BaZnSn (P63/mmc): theory against experiment

### Volume
| source | value | notes |
|---|---|---|
| MACE-MPA-0 (machine-learned potential) | 32.2 Å³/atom | calculated |
| PET-OMAD-S (machine-learned potential) | 30.48 Å³/atom | calculated |
| DFT-PBEsol | 30.44 Å³/atom | calculated |
| optB88-vdW | 31.63 Å³/atom | calculated |
| DFT-r2SCAN | 31.7 Å³/atom | calculated |
| DFT-PBE | 32.2 Å³/atom | calculated |
| r²SCAN+SOC | 31.67 Å³/atom | calculated |
| r²SCAN+rVV10 | 31.11 Å³/atom | calculated |
| expt. | 31.37 Å³/atom | diffraction |

### Lattice constant a
| source | value | notes |
|---|---|---|
| DFT-r2SCAN | 4.692 Å | calculated |
| expt. | 4.699 Å | diffraction |

### Lattice constant c
| source | value | notes |
|---|---|---|
| DFT-r2SCAN | 9.981 Å | calculated |
| expt. | 9.843 Å | diffraction |